crystal	space group	case	method	result	observed
Rb2TeO3	P-3	-	r2SCAN meta-GGA	atomic volume 23 Å3/atom	Rb2TeO3 (C2/m): volume = 22.73 Å³/atom (diffraction)
Mg6GeSb	P4/nmm	(203) facet	r2SCAN meta-GGA	work function 3.2 eV	-
NaLi2YP2	P-3m1	-	r2SCAN+rVV10	magnetization M 0.0 Bohr magnetons per atom	-
vysotskite (PdS)	P42/m	temperature: 600, bands: hse06, carriers: electrons, doping: 19	strained cells' levels (r2SCAN, without spin-orbit coupling)	deformation potential Ξ of the conduction band 2.8 eV	-